SevenNet-0 (machine-learned potential) gives Zr5C2N3 (C2/m) (+1.5% uniaxial strain along [100]) a mean atomic volume of 12.8 Å3/atom.

PET-MAD-S 1.6 (machine-learned potential) gives zinc blende SiGe a mean atomic volume of 21.4 Å3/atom.

PET-OMat-S (machine-learned potential) gives Cu<sub>2</sub>IrNiCo<sub>4</sub> (P2/m) a mean atomic volume of 11.7 Å3/atom.

MACE-MPA-0+D3(BJ) (machine-learned potential) gives wurtzite LiI a mean atomic volume of 30.9 Å3/atom. Experiment gives LiI (Fm-3m) a volume of 27.00 Å³/atom (diffraction).

r2SCAN gives MoAlNb (P3m1) a mean atomic volume of 16.4 Å3/atom.

PBE+U gives Co<sub>2</sub>Ba<sub>2</sub>CsF<sub>9</sub> (R3m) a mean atomic volume of 15.8 Å3/atom.

PBEsol predicts that Ru<sub>2</sub>LaSi<sub>2</sub> (I4/mmm) has a mean atomic volume of 17.4 Å3/atom.

PBE+U predicts that Ni<sub>2</sub>CsAs<sub>6</sub>O<sub>18</sub> (Cm) has a mean atomic volume of 17.2 Å3/atom.

PET-OMat-S (machine-learned potential) gives Pb2Mg3S4Se (Imm2) a mean atomic volume of 28.5 Å3/atom.

PBE predicts that MgIn3 (Pm-3m) has a mean atomic volume of 26.0 Å3/atom.

PET-OMat-S (machine-learned potential) predicts that In2TeS (R-3m) (at 0.5 GPa) has a mean atomic volume of 26.7 Å3/atom.

CHGNet 0.3.0 (machine-learned potential) gives HfMoN2 (P-6m2) (+0.5% biaxial strain in the (11-20) plane) a mean atomic volume of 10.7 Å3/atom.